DFT results

Task: estimate the r²SCAN result for monoclinic TaNbN (Cm) (+0.75% biaxial strain in the (001) plane).
Answer: a 5.339 Å, lattice constant b 9.250 Å, c 4.926 Å, volumetric mass density 11.79 g/cm^3, average distance from each atom to its closest neighbor 2.158 Å and smallest first-neighbour distance of tantalum 2.145 Å

Task: estimate the HSE06+D3 result for tetragonal GeH8 (I-4m2) (at 1 GPa) (remark: doubtful: two programs disagree under rev-vdW-DF2).
Answer: a 5.110 Å and c 7.113 Å

Q: What does HSE06 give for orthorhombic ordered PbS0.2Te0.4Se0.4 (Imm2) (+1% uniaxial strain along [010])?
A: The a is 4.420 Å, the lattice constant b is 6.361 Å, the c is 22.15 Å, the volumetric mass density is 7.899 g/cm^3, the average distance from each atom to its closest neighbor is 3.075 Å and the smallest first-neighbour distance of lead is 2.990 Å.

Q: What does HSE06+D3 give for monoclinic CuNCO (P2_1/m)?
A: The a is 3.514 Å, the lattice constant b is 5.683 Å, the c is 5.830 Å, the volumetric mass density is 3.015 g/cm^3, the average distance from each atom to its closest neighbor is 1.357 Å and the lattice angle β of the conventional cell is 86.92 °.

Task: estimate the r²SCAN+rVV10 result for rhombohedral Ge2MnTe4 (R-3m) (+1% biaxial strain in the (0001) plane).
Answer: a 4.037 Å, c 41.03 Å, volumetric mass density 6.114 g/cm^3, average distance from each atom to its closest neighbor 2.772 Å, smallest first-neighbour distance of manganese 2.779 Å and distance from manganese to the furthest atom in its first coordination sphere 2.779 Å

Task: estimate the HSE06 result for tetragonal ordered Ge0.9Si0.1 (I-4).
Answer: a 8.941 Å, c 5.654 Å, volumetric mass density 5.010 g/cm^3 and average distance from each atom to its closest neighbor 2.432 Å

Task: estimate the r²SCAN result for cubic Cu3AsS4 (P-43m).
Answer: a 5.258 Å, volumetric mass density 4.498 g/cm^3, average distance from each atom to its closest neighbor 2.274 Å, smallest first-neighbour distance of arsenic 2.297 Å and distance from arsenic to the furthest atom in its first coordination sphere 2.297 Å
When Cu3AsS4 (enargite, Pmn21) is measured, the density is 4.4 g/cm³ (X-ray cell).

Q: What does r²SCAN give for cubic Mg2FeH6 (Fm-3m)?
A: The a is 6.345 Å, the volumetric mass density is 2.873 g/cm^3, the average distance from each atom to its closest neighbor is 1.701 Å, the smallest first-neighbour distance of magnesium is 2.244 Å and the distance from magnesium to the furthest atom in its first coordination sphere is 2.244 Å.
When it is measured, a = 6.447 Å (cubic, powder, diffraction) and the density is 2.72 g/cm³.

Q: What does r²SCAN give for monoclinic Ti4CoNi3Si4 (Pm)?
A: The a is 6.129 Å, the lattice constant b is 3.641 Å, the c is 6.951 Å, the volumetric mass density is 5.768 g/cm^3, the average distance from each atom to its closest neighbor is 2.378 Å and the lattice angle β of the conventional cell is 90.29 °.

Q: What does r²SCAN give for tetragonal Ca3ScAu4 (P4/mmm)?
A: The a is 3.526 Å, the c is 14.42 Å, the volumetric mass density is 8.827 g/cm^3, the average distance from each atom to its closest neighbor is 3.032 Å, the smallest first-neighbour distance of gold is 2.910 Å and the distance from gold to the furthest atom in its first coordination sphere is 3.201 Å.

Q: What does r²SCAN give for trigonal NaAgCdSeS (P3m1) (+1.5% uniaxial strain along [1-100])?
A: The a is 4.344 Å, the c is 14.22 Å, the volumetric mass density is 5.119 g/cm^3, the average distance from each atom to its closest neighbor is 2.682 Å, the smallest first-neighbour distance of silver is 2.540 Å and the distance from silver to the furthest atom in its first coordination sphere is 3.153 Å.

Q: What does r²SCAN give for In8Ga3 (C2/m) (remark: doubtful: the k-mesh, or the interpolation on it, may be too coarse)?
A: The a is 10.67 Å, the lattice constant b is 4.355 Å, the c is 11.68 Å and the lattice angle β of the conventional cell is 102.7 °.

Q: What does r²SCAN give for tetragonal PdPtSi (P4/nmm)?
A: The a is 3.950 Å, the c is 5.934 Å, the volumetric mass density is 11.82 g/cm^3 and the average distance from each atom to its closest neighbor is 2.467 Å.

Task: estimate the r²SCAN result for rhombohedral ordered Ta0.2Nb0.8N (R-3m).
Answer: a 3.120 Å, c 38.18 Å, volumetric mass density 9.634 g/cm^3, average distance from each atom to its closest neighbor 2.195 Å, smallest first-neighbour distance of tantalum 2.174 Å and distance from tantalum to the furthest atom in its first coordination sphere 2.174 Å

Task: estimate the r²SCAN result for tetragonal ordered Ta0.5Nb0.5MnNi2 (P4/mmm) (+0.5% uniaxial strain along [001]).
Answer: a 3.678 Å, c 7.534 Å, volumetric mass density 10.07 g/cm^3, average distance from each atom to its closest neighbor 2.601 Å, smallest first-neighbour distance of nickel 2.601 Å and distance from nickel to the furthest atom in its first coordination sphere 2.642 Å

Task: estimate the GGA-PBEsol result for triclinic Fe9Al8In4 (P1) (+0.75% biaxial strain in the (100) plane).
Answer: a 6.293 Å, lattice constant b 6.537 Å, c 7.996 Å, volumetric mass density 6.456 g/cm^3, average distance from each atom to its closest neighbor 2.476 Å and smallest first-neighbour distance of indium 2.549 Å

Task: estimate the r²SCAN result for SiCoGe (Pnma) (-2% uniaxial strain along [010]).
Answer: a 7.134 Å, lattice constant b 3.699 Å, c 6.331 Å, volumetric mass density 6.347 g/cm^3, average distance from each atom to its closest neighbor 2.300 Å and smallest first-neighbour distance of cobalt 2.247 Å

Task: estimate the HSE06 result for Cu4Ge2TeSSe4 (Cm) (-3% biaxial strain in the (010) plane).
Answer: a 6.674 Å, lattice constant b 12.12 Å, c 12.67 Å, volumetric mass density 5.669 g/cm^3, average distance from each atom to its closest neighbor 2.351 Å and smallest first-neighbour distance of tellurium 2.523 Å

Task: estimate the HSE06 result for BaZrF6 (Fm-3m).
Answer: a 9.214 Å, volumetric mass density 2.909 g/cm^3, average distance from each atom to its closest neighbor 2.086 Å, smallest first-neighbour distance of barium 2.593 Å and distance from barium to the furthest atom in its first coordination sphere 2.593 Å

Task: estimate the r²SCAN+D3(BJ) result for monoclinic Sc2Bi2Sb2Te9 (Cm) (at 4 GPa).
Answer: a 20.00 Å, lattice constant b 4.139 Å, c 13.90 Å, volumetric mass density 7.050 g/cm^3, average distance from each atom to its closest neighbor 2.903 Å and smallest first-neighbour distance of scandium 2.871 Å

Q: What does r²SCAN give for monoclinic PdPt4 (C2/m) (at 4 GPa)?
A: The a is 9.197 Å, the lattice constant b is 2.767 Å, the c is 6.782 Å, the volumetric mass density is 19.62 g/cm^3, the average distance from each atom to its closest neighbor is 2.749 Å and the smallest first-neighbour distance of palladium is 2.758 Å.

Task: estimate the GGA-PBEsol result for CrFe2Ni5 (I4/mmm) (-3% biaxial strain in the (001) plane) (remark: doubtful).
Answer: a 4.777 Å, c 7.298 Å, volumetric mass density 9.116 g/cm^3, average distance from each atom to its closest neighbor 2.389 Å, smallest first-neighbour distance of iron 2.389 Å and distance from iron to the furthest atom in its first coordination sphere 2.486 Å

Task: estimate the r²SCAN result for rhombohedral Mo3Ru3Ga2 (R3m) (+3% biaxial strain in the (0001) plane).
Answer: a 4.467 Å, c 20.73 Å, volumetric mass density 10.16 g/cm^3, average distance from each atom to its closest neighbor 2.558 Å, smallest first-neighbour distance of molybdenum 2.509 Å and distance from molybdenum to the furthest atom in its first coordination sphere 2.736 Å

Q: What does r²SCAN give for tetragonal Ti5WFe4 (P4/mmm) (at 4 GPa)?
A: The a is 2.946 Å, the c is 15.12 Å, the volumetric mass density is 8.185 g/cm^3, the average distance from each atom to its closest neighbor is 2.555 Å and the average distance from the Fe site to its 8 nearest neighbors is 2.542 Å.